GGA-PBEsol predicts that Br3 K1 Sr1 (Cmcm, #63) has a transverse speed of sound in a polycrystal of 1.295 km/s and an elastic Debye temperature of 133.3 K. PET-OMat-S (machine-learned potential) gives Co2 Y2 Zn1 (Immm, #71) a bulk modulus of 87 GPa. As measured, undoped MoO3 (orthorhombic alpha-MoO3, Pnma) has a band gap of 3.2 eV. DSH gives Ge_{Mo} in alpha-MoO3 (Ge doping level: 25%) (remark: doubtful) a calculated widest gap near the Fermi level of 2.929 eV. HSE gives Ti substituting for Zr (site 2 of 2) in CaZrGeO5 (P-1) (1 in 4) a calculated widest gap near the Fermi level of 5.148 eV and a calculated gap between filled and empty levels of 5.148 eV.